First-principles data

ZnLa$_2$SiO$_6$ (space group P4/mmm) | r2SCAN meta-GGA (remark: doubtful: it includes the strain energy of another functional's geometry) | formation enthalpy: -3.05 eV/atom
BiSnCu$_3$Ag$_3$ (space group Pmm2) | DFT (PBEsol) | V/N: 17.1 Å3/atom
SnSb2O6 (space group R3) | PBE+D3(BJ) | harmonic mean of the directional hole effective masses: 2.459 m_0 | Voigt–Reuss–Hill shear modulus: 17.25 GPa | isotropic Young's modulus in the Voigt–Reuss–Hill (VRH) scheme: 46.11 GPa | elastic stiffness coefficient c$_{11}$: 71.80 GPa | elastic stiffness coefficient c$_{12}$: 56.99 GPa
ZnSnSSe, freestanding sheet, uniaxial ΔL/L$_0$ = -1% along the in-plane direction orthogonal to a shortest lattice vector | PW91 | theoretical band gap E$_g$: 0.26 eV
wurtzite ZnO, under uniaxial strain of +1.5% in the [11-20] direction | PET-OMat-S+D3(BJ) (machine-learned potential) | V/N: 12.2 Å3/atom [observed: unstrained ZnO (P63mc): volume 11.90 Å³/atom (293 K, diffraction)]
Ag$_2$ClI (space group R-3m) | GFN1-xTB (tight binding) | Debye temperature derived from elastic moduli: 161.6 K
half-Heusler NiScSb | DFT (PBEsol) | V/N: 18.3 Å3/atom
Co$_8$MoNbTa$_2$ (space group P3m1), under uniaxial strain of +1.6% in the [0001] direction | DFT (PBE) | lattice constant a: 4.739 Å | c-axis lattice parameter: 7.839 Å | crystallographic density D$_x$: 11.13 g/cm3 | mean nearest-neighbour distance: 2.486 Å | shortest center-to-vertex distance in the Ta coordination polyhedron: 2.749 Å | longest Ta bond length in the first coordination shell: 2.967 Å
Ir$_{20}$Mn$_3$B$_6$ (space group Fm-3m) | DFT (PBE) | highest spin magnetic moment among all atomic sites: 3.650 Bohr magnetons
Ga7AlN8 (space group P3m1) | GFN1-xTB (tight binding) | V/N: 12.9 Å3/atom
AlAgO$_2$ (space group P4/mmm) | r²SCAN+D3(BJ) | V/N: 12.0 Å3/atom [observed: AlAgO2 (P63/mmc): volume 11.09 Å³/atom (diffraction)]
2H-MnBaO$_3$ (space group P6$_3$/mmc), FM state | DFT (PBEsol) | lattice constant a: 5.671 Å | c-axis lattice parameter: 4.852 Å | crystallographic density D$_x$: 5.904 g/cm3 | mean nearest-neighbour distance: 2.089 Å [observed: MnBaO3 (2H-BaNiO3 type, P63/mmc): a = 5.699, c = 4.815 Å; MnBaO3 (β, hexagonal, P63/mmc): density 6.07 g/cm³ (pycnometry)]